Computed values

PET-MAD-S 1.6 (machine-learned potential) predicts that MgCd2SeTe2 in Cm (at 4 GPa) has an isotropic average of the lattice thermal conductivity tensor at 300 K of 2.414 W/m-K and a directionally averaged lattice thermal conductivity at 300 K without isotope scattering of 2.438 W/m-K.
Experimentally, AlN (P63mc) has a thermal conductivity of 2.5 W/(cm K) (single crystal, 300 K, grown by sublimation). Experimentally, AlN (P63mc) at ambient pressure has a thermal conductivity of 285 W/(m K) (295 K). PET-MAD-S 1.6 (machine-learned potential) gives AlN in R3m (at 5 GPa) an isotropic average of the lattice thermal conductivity tensor at 300 K of 236.2 W/m-K, a lattice contribution to the thermal conductivity normal to the c axis at 300 K of 261.1 W/m-K and a directionally averaged lattice thermal conductivity at 300 K without isotope scattering of 236.5 W/m-K.
PET-MAD-S 1.6 (machine-learned potential) gives cubic ZnO$_{2}$ an isotropic average of the lattice thermal conductivity tensor at 300 K of 11.13 W/m-K and a directionally averaged lattice thermal conductivity at 300 K without isotope scattering of 11.36 W/m-K.
PBEsol gives AlPS$_{4}$ in I-4 (remark: doubtful: two programs disagree under PBEsol) an isotropic average of the lattice thermal conductivity tensor at 300 K of 5.680 W/m-K, a lattice contribution to the thermal conductivity normal to the c axis at 300 K of 5.271 W/m-K, a lattice thermal conductivity κ$_{L}$ along c at 300 K of 6.499 W/m-K and a directionally averaged lattice thermal conductivity at 300 K without isotope scattering of 5.719 W/m-K.
PET-OMat-S (machine-learned potential) gives MgTiF6 in R-3 (remark: doubtful: this method may have relaxed the cell to another structure than the given one) an isotropic average of the lattice thermal conductivity tensor at 300 K of 3.593 W/m-K, a lattice contribution to the thermal conductivity normal to the c axis at 300 K of 3.528 W/m-K, a lattice thermal conductivity κ$_{L}$ along c at 300 K of 3.724 W/m-K and a directionally averaged lattice thermal conductivity at 300 K without isotope scattering of 3.607 W/m-K.
As measured, MgO (Fm-3m) has a thermal conductivity of 36 W/(m K) (approximate value). PET-MAD-S 1.6 (machine-learned potential) gives zincblende MgO an isotropic average of the lattice thermal conductivity tensor at 300 K of 111.4 W/m-K and a directionally averaged lattice thermal conductivity at 300 K without isotope scattering of 124.9 W/m-K.
PET-OMat-S (machine-learned potential) gives GeSi$_{2}$N$_{4}$ in Fd-3m (at 7.5 GPa) an isotropic average of the lattice thermal conductivity tensor at 300 K of 91.50 W/m-K and a directionally averaged lattice thermal conductivity at 300 K without isotope scattering of 101.6 W/m-K.
PET-OMat-S (machine-learned potential) predicts that GeSi2 in I41/amd (+1% uniaxial strain along [100]) has an isotropic average of the lattice thermal conductivity tensor at 300 K of 60.67 W/m-K, a lattice contribution to the thermal conductivity normal to the c axis at 300 K of 71.16 W/m-K, a lattice thermal conductivity κ$_{L}$ along c at 300 K of 39.69 W/m-K and a directionally averaged lattice thermal conductivity at 300 K without isotope scattering of 70.10 W/m-K.
When unstrained Si3N4 (P63/m) is measured, the thermal conductivity is 69 W/(m K) (in the basal plane, 300 K). When unstrained Si3N4 (phase not stated) is measured, the thermal conductivity is 19 W/(m K) (ceramic, hot pressed). When unstrained Si3N4 (β, P63/m) is measured, the thermal conductivity is 180 W/(m K) (along c, individual grain in sintered ceramic, thermoreflectance microscopy). PET-OMat-S (machine-learned potential) gives gamma-Si$_{3}$N$_{4}$ (+1.5% uniaxial strain along [111]) an isotropic average of the lattice thermal conductivity tensor at 300 K of 86.09 W/m-K, a lattice contribution to the thermal conductivity normal to the c axis at 300 K of 85.31 W/m-K, a lattice thermal conductivity κ$_{L}$ along c at 300 K of 87.66 W/m-K and a directionally averaged lattice thermal conductivity at 300 K without isotope scattering of 88.32 W/m-K.
PET-OMat-S (machine-learned potential) predicts that Li2NiO2 in Immm has an isotropic average of the lattice thermal conductivity tensor at 300 K of 17.17 W/m-K and a directionally averaged lattice thermal conductivity at 300 K without isotope scattering of 17.78 W/m-K.
Experiment gives unstrained BaTiO3 (P4mm) a thermal conductivity of 4.8 W/(m K) (250 K) and a thermal conductivity of 2.6 W/(m K) (single crystal, along c, 295 K, frequency-domain thermoreflectance). r²SCAN predicts that rhombohedral BaTiO$_{3}$ (+1% uniaxial strain along [11-20]) (remark: doubtful: two programs disagree under PBEsol) has an isotropic average of the lattice thermal conductivity tensor at 300 K of 5.588 W/m-K, a lattice thermal conductivity κ$_{L}$ along c at 300 K of 5.369 W/m-K and a directionally averaged lattice thermal conductivity at 300 K without isotope scattering of 5.609 W/m-K.
PET-OMAD-S (machine-learned potential) gives PNO in P32 an isotropic average of the lattice thermal conductivity tensor at 300 K of 13.72 W/m-K, a lattice contribution to the thermal conductivity normal to the c axis at 300 K of 9.743 W/m-K, a lattice thermal conductivity κ$_{L}$ along c at 300 K of 21.68 W/m-K and a directionally averaged lattice thermal conductivity at 300 K without isotope scattering of 13.73 W/m-K.
As measured, GeTe (R3m) at ambient pressure has a thermal conductivity of 7 W/(m K) (300 K). As measured, GeTe (rhombohedral, R3m) has a thermal conductivity of 8 W/(m K) (300 K, total, p-type with high carrier concentration). PET-MAD-S 1.6 (machine-learned potential) predicts that alpha-GeTe in R3m (at 1.5 GPa) has an isotropic average of the lattice thermal conductivity tensor at 300 K of 5.738 W/m-K, a lattice contribution to the thermal conductivity normal to the c axis at 300 K of 6.324 W/m-K, a lattice thermal conductivity κ$_{L}$ along c at 300 K of 4.566 W/m-K and a directionally averaged lattice thermal conductivity at 300 K without isotope scattering of 5.973 W/m-K.
PET-MAD-S 1.6 (machine-learned potential) predicts that In$_{2}$GaN$_{3}$ in Cmc2$_{1}$ has an isotropic average of the lattice thermal conductivity tensor at 300 K of 51.50 W/m-K and a directionally averaged lattice thermal conductivity at 300 K without isotope scattering of 52.78 W/m-K.
PET-OMat-S (machine-learned potential) predicts that InGaS2 in Pmn21 (-1.6% uniaxial strain along [010]) (remark: doubtful: it relaxed to a cell whose proportions differ from the given one's by over 8%) has an isotropic average of the lattice thermal conductivity tensor at 300 K of 6.580 W/m-K and a directionally averaged lattice thermal conductivity at 300 K without isotope scattering of 6.608 W/m-K.
r²SCAN gives B$_{2}$AsP in R3m (2 + 2 superlattice) an isotropic average of the lattice thermal conductivity tensor at 300 K of 315.2 W/m-K, a lattice contribution to the thermal conductivity normal to the c axis at 300 K of 399.6 W/m-K, a lattice thermal conductivity κ$_{L}$ along c at 300 K of 146.4 W/m-K and a directionally averaged lattice thermal conductivity at 300 K without isotope scattering of 338.1 W/m-K.
PET-MAD-S 1.6 (machine-learned potential) predicts that Li$_{2}$CdZnP$_{2}$ in R3m has an isotropic average of the lattice thermal conductivity tensor at 300 K of 4.601 W/m-K, a lattice contribution to the thermal conductivity normal to the c axis at 300 K of 4.749 W/m-K, a lattice thermal conductivity κ$_{L}$ along c at 300 K of 4.307 W/m-K and a directionally averaged lattice thermal conductivity at 300 K without isotope scattering of 4.709 W/m-K.
In experiments on Cu2ZnSnS4 (I-42m), the thermal conductivity is 3 W/(m K) (300 K, measured total conductivity of a poor electrical conductor). PET-OMat-S (machine-learned potential) predicts that Cu$_{2}$ZnSnS$_{4}$ in I-42m has an isotropic average of the lattice thermal conductivity tensor at 300 K of 8.601 W/m-K, a lattice contribution to the thermal conductivity normal to the c axis at 300 K of 9.083 W/m-K, a lattice thermal conductivity κ$_{L}$ along c at 300 K of 7.636 W/m-K and a directionally averaged lattice thermal conductivity at 300 K without isotope scattering of 8.702 W/m-K.
PET-MAD-S 1.6 (machine-learned potential) gives ordered Sn$_{0.5}$Ge$_{2.5}$N$_{4}$ in F-43m (+1.6% biaxial strain in the (001) plane) an isotropic average of the lattice thermal conductivity tensor at 300 K of 24.34 W/m-K, a lattice contribution to the thermal conductivity normal to the c axis at 300 K of 23.53 W/m-K, a lattice thermal conductivity κ$_{L}$ along c at 300 K of 25.97 W/m-K and a directionally averaged lattice thermal conductivity at 300 K without isotope scattering of 25.30 W/m-K.
r²SCAN predicts that CsNaMg$_{2}$Sb$_{2}$ in P4mm has an isotropic average of the lattice thermal conductivity tensor at 300 K of 1.528 W/m-K, a lattice contribution to the thermal conductivity normal to the c axis at 300 K of 2.080 W/m-K, a lattice thermal conductivity κ$_{L}$ along c at 300 K of 0.424 W/m-K and a directionally averaged lattice thermal conductivity at 300 K without isotope scattering of 1.544 W/m-K.
PET-MAD-S 1.6 (machine-learned potential) predicts that Ruddlesden-Popper Ba2ZrO4 in I4/mmm has an isotropic average of the lattice thermal conductivity tensor at 300 K of 4.103 W/m-K, a lattice contribution to the thermal conductivity normal to the c axis at 300 K of 4.661 W/m-K, a lattice thermal conductivity κ$_{L}$ along c at 300 K of 2.987 W/m-K and a directionally averaged lattice thermal conductivity at 300 K without isotope scattering of 4.119 W/m-K.
PBEsol gives ZnCd3O4 in P-43m an isotropic average of the lattice thermal conductivity tensor at 300 K of 10.39 W/m-K and a directionally averaged lattice thermal conductivity at 300 K without isotope scattering of 10.75 W/m-K.
PET-OMAD-S (machine-learned potential) predicts that ordered MgS$_{0.2}$Se$_{0.8}$ in Immm (at 8 GPa) has an isotropic average of the lattice thermal conductivity tensor at 300 K of 12.15 W/m-K and a directionally averaged lattice thermal conductivity at 300 K without isotope scattering of 12.62 W/m-K.
PET-MAD-S 1.6 (machine-learned potential) gives ordered Sc$_{0.75}$Al$_{0.25}$N in R-3m an isotropic average of the lattice thermal conductivity tensor at 300 K of 19.79 W/m-K, a lattice contribution to the thermal conductivity normal to the c axis at 300 K of 20.00 W/m-K, a lattice thermal conductivity κ$_{L}$ along c at 300 K of 19.35 W/m-K and a directionally averaged lattice thermal conductivity at 300 K without isotope scattering of 19.79 W/m-K.